Computed values

| Compound | Space group | Case | expt. | Functional | Remark | Result |
|---|---|---|---|---|---|---|
| PdO₂ | #186 | +0.5% biaxial strain in the (0001) plane | - | M06-SX | - | computed smallest direct gap 3.408 eV |
| MoIr3 | P63/mmc | - | - | AM05 | - | formation energy -0.35 eV/atom |
| ordered Mg₀.₂Hg₀.₄Zn₀.₄O | #160 | - | - | SevenNet-l3i5 (machine-learned potential) | - | volume 14.6 Å³/atom |
| LaNi₄Zn₂ | #139 | - | - | LDA | - | density of states within about 0.2 eV of the Fermi level 0.651 states/eV per atom |
| ScAl3 | R-3m | - | ScAl3 (Pm-3m): shear modulus = 68.4 GPa (polycrystal, ultrasonic pulse echo), Young's modulus = 166 GPa (295 K) | PET-OMAD-S (machine-learned potential) | - | shear modulus (Hill average) 62.31 GPa; Young's modulus (Hill average) 149.4 GPa; elastic constant C11 167.6 GPa; elastic constant C12 41.57 GPa; elastic constant C13 39.05 GPa; elastic constant C33 169.2 GPa |
| TiAl3-type VPt₃ | - | +1.5% uniaxial strain along [110], other dimensions held | unstrained VPt3 (I4/mmm): saturation moment per atom = 0.025 μB (4.2 K, high-field magnetization to 150 kOe) | optB88-vdW | - | net magnetic moment 0.16 μB/atom |
| ScGe | Pnma | - | - | r2SCAN | - | volume 19.0 Å³/atom |
| Sc₂BiAsO₆ | #160 | - | - | r2SCAN+D3(BJ) | - | volume 14.5 Å³/atom |
| CsRb5Cl2Br4 | C2/m | - | - | PBEsol | - | mean electron effective mass 0.38 m_e |
| RbBrF2 | P63/mmc | +2% biaxial strain in the (0001) plane, other dimensions held | - | AM05 | - | energy relative to the unstrained cell 2.018 meV/atom; mean in-plane stress, positive in tension 0.527 GPa |
| BaMgAlSn₂ | #119 | +1.5% shear strain between [001] and [100] | - | PET-MAD-S 1.6 (machine-learned potential) | - | lowest optical phonon at the zone centre (negative if imaginary) 46.99 cm⁻¹ |
| SrCr2F6 | P-31m | - | - | r2SCAN+rVV10 | - | largest spin moment on one atom 3.442 μB |
| KAgC₂ | #123 | -0.75% biaxial strain in the (110) plane | - | PET-OMat-S (machine-learned potential) | - | energy relative to the unstrained cell 1.324 meV/atom; mean in-plane stress, positive in tension -1.181 GPa |
| Na₂Pd₃ | #12 | - | - | HSE06 | - | computed band gap 0.00 eV |
| MoPt₂ | #71 | -0.5% uniaxial strain along [100] | - | PET-OMat-S (machine-learned potential) | without LO-TO splitting | highest zone-center phonon frequency 177 cm-1 |
| WNi₂ | #71 | - | - | PBEsol+DMFT | - | largest lasting moment of a d shell in the paramagnet 0.053 μB; largest instantaneous moment of a d shell 1.045 μB; mass enhancement of the quasiparticles 1.200 |